{"formula": "eitelite C2MgNa2O6", "xc": "PBEsol, at 300 K with vibrations, on the crystal relaxed again in that", "volume [Å³ per atom]": 10.8, "experiment": "volume 10.54 Å³/atom (diffraction)"}
{"formula": "Co2FeGa", "sg": "Fm-3m", "xc": "AM05", "spin moment of Co [μB]": 1.18, "spin moment of Fe [μB]": 2.73}
{"formula": "Th3P4-type Nd3Te4", "xc": "GGA-PBEsol", "lattice constant a [Å]": 9.384, "experiment": "a = 9.43 Å (diffraction)"}
{"formula": "half-Heusler NiSbTi", "xc": "PBE+D3", "calculated band gap [eV]": 0.00}
{"formula": "wurtzite-stannite CdCu2GeS4", "xc": "GGA-PBEsol", "volume [Å³ per atom]": 19.4, "experiment": "volume 19.85 Å³/atom (diffraction)"}
{"formula": "cubic O2U", "xc": "r2SCAN0", "calculated band gap [eV]": 3.75, "experiment": "band gap 2.1 eV"}
{"formula": "kamiokite (Fe2Mo3O8)", "xc": "r²SCAN", "spin moment of Fe [μB]": 3.54, "spin moment of Mo [μB]": 0.09, "experiment": "ordered moment 4.61 μB (hexagonal polar, for Fe, 1.7 K, neutron powder diffraction)"}
{"formula": "antifluorite Na2S", "sg": "Fm-3m, #225", "xc": "PET-MAD (a learned potential that was trained on r2SCAN), at its own relaxed structure and not DFT's", "volume [Å³ per atom]": 23.0, "experiment": "volume 23.39 Å³/atom (diffraction)"}
{"formula": "iron pyrite (FeS2)", "xc": "HSE", "calculated least direct gap [eV]": 2.73}
{"formula": "3R-AgGaO2", "xc": "PBE0", "elastic constant C33 [GPa]": 447, "elastic constant C44 [GPa]": 13.7, "elastic constant C66 [GPa]": 80.6}
{"formula": "rocksalt CaTe", "xc": "revTPSS", "elastic constant C33 [GPa]": 87.7, "elastic constant C44 [GPa]": 18.8, "elastic constant C66 [GPa]": 18.8}
{"formula": "hexagonal Si2V", "xc": "r2SCAN+D3", "longitudinal speed of sound [km/s]": 9.37, "transverse speed of sound [km/s]": 5.94, "Debye temperature [K]": 843, "experiment": "longitudinal speed of sound 8.757 km/s (ultrasonic), transverse speed of sound 5.535 km/s (ultrasonic), Debye temperature 665 K (calorimetric, low-temperature specific heat)"}